Simulation summary

compound & symmetry & system & method & remark & result & experimental value \\
\hline
cubic RhAl$_{3}$N & Pm-3m, cubic & - & DFT (LDA) & without LO-TO splitting & highest zone-center phonon 630 cm⁻¹ & - \\
ZB indium(III) phosphide & - & biaxially strained by +2% in the (001) plane, cell otherwise fixed & DFT-PBEsol & - & calculated smallest direct gap 0.319 eV & unstrained InP (F-43m): band gap = 1.35 eV (300 K) \\
trigonal TaHfN$_{2}$ & P-3m1, trigonal & - & MACE-MPA-0 (machine-learned potential) & - & formation energy -1.18 eV per atom & - \\
tetragonal NbP (niobium phosphide) & I4$_{1}$md, tetragonal & +3% uniaxial strain parallel to [001] & optB88-vdW & without LO-TO splitting & highest zone-center phonon 368 cm⁻¹ & unstrained NbP (non-centrosymmetric body-centred tetragonal (NbAs type), I41md): highest zone-centre phonon = 389.2 cm⁻¹ (single crystal, 300 K, polarized micro-Raman) \\
monoclinic ordered LuGa$_{0.5}$Al$_{0.5}$O$_{3}$ & Cm, monoclinic & - & DFT-PBE & doubtful: it includes the strain energy of another functional's geometry & formation energy -2.87 eV per atom & - \\
orthorhombic Ni$_{2}$Pt$_{2}$Co & Imm2, orthorhombic & - & PET-OMat-S (machine-learned potential) & - & volume 13.0 Å³ per atom & - \\
monoclinic AlAgSSe & Cc, monoclinic & (010) biaxial strain, ε = +0.75% & DFT-PBE & - & volume 23.5 Å³ per atom & - \\
tetragonal WHfO$_{5}$ & I4mm, tetragonal & pressurized to 3 GPa & DFT-PBEsol & - & volume 18.5 Å³ per atom & - \\
Cs4ZrSnI12 & R-3m, rhombohedral & - & DFT-PBE & - & lattice constant a 8.517 Å; lattice constant c 41.59 Å; density 4.318 g/cm³; mean distance to the nearest neighbour 3.196 Å; shortest distance from Sn to its first shell of neighbours 2.910 Å; longest distance from Sn to its first shell of neighbours 2.910 Å & - \\
trigonal Ga$_{2}$InN$_{3}$ & P3m1, trigonal & - & PBE+D3(BJ) & - & calculated smallest direct gap 0.540 eV & - \\
rhombohedral ordered Ga$_{0.125}$Al$_{0.875}$ & R-3m, rhombohedral & - & PBE+D3 & - & density of states at the Fermi level 0.415 states/eV per atom & - \\
rhombohedral ordered ZnSn$_{0.5}$Ge$_{0.5}$O$_{3}$ & R3, rhombohedral & - & MACE-MPA-0+D3(BJ) (machine-learned potential) & - & bulk modulus 193 GPa & - \\
InGaTe2 & I222 & +2% uniaxial strain along [100] & PET-OMat-S (machine-learned potential) & - & volume 31.5 Å³ per atom & - \\
hexagonal Mo$_{3}$MnLi$_{2}$O$_{8}$ & P6$_{3}$mc, hexagonal & - & MACE-MPA-0 (machine-learned potential) & doubtful: it relaxed to a cell whose proportions differ from the given one's by over 8%; without LO-TO splitting & highest zone-center phonon 658 cm⁻¹ & - \\
trigonal MoTiN$_{2}$ & P3m1, trigonal & - & DFT-PBE & - & formation energy -0.76 eV per atom & - \\
rock-salt thallium(I) bromide & Fm-3m, cubic & -1.2% uniaxial strain parallel to [001] & DFT-PBE & - & lowest optical phonon at the zone centre (negative if imaginary) 44.98 cm⁻¹; mean electronic relative permittivity 4.638 & unstrained TlBr (Pm-3m): electronic permittivity = 5.4 (square of refractive index) \\
diamond-cubic germanium & - & pressurized to 2.5 GPa & DFT-PBEsol & doubtful: it includes the strain energy of another functional's geometry & enthalpy relative to the R-3 structure -71.52 meV/atom & - \\
trigonal Sn$_{5}$Cu$_{3}$Au$_{3}$Sb & P3m1, trigonal & - & MACE-MPA-0 (machine-learned potential) & - & lowest optical phonon at the zone centre (negative if imaginary) 27.51 cm⁻¹ & - \\
MgZn3O4 & P-4m2 & +1.5% uniaxial strain along [110] & DFT-PBEsol & without LO-TO splitting & highest zone-center phonon 588 cm⁻¹ & - \\
cubic perovskite NbBaO$_{3}$ & - & biaxially strained by -3% in the (001) plane, cell otherwise fixed & DFT-PBEsol & - & mean distance to the nearest neighbour 2.154 Å; shortest distance from Nb to its first shell of neighbours 1.978 Å; longest distance from Nb to its first shell of neighbours 2.040 Å & - \\
monoclinic ordered Hf$_{0.8}$Zr$_{0.2}$S$_{2}$ & C2/m, monoclinic & - & SevenNet-l3i5 (machine-learned potential) & - & volume 19.5 Å³ per atom & - \\
WNb2C3 & P-3m1 & +2% biaxial strain in the (0001) plane & vdW-DF2 & - & calculated band gap 0.00 eV & - \\
CaFe2PbO6 & P4/mmm & - & AM05 & - & magnetic moment 0.72 μB per atom & - \\
Mg2BiCl & R3m & - & hybrid DFT (HSE06) & - & calculated smallest direct gap 0.591 eV & - \\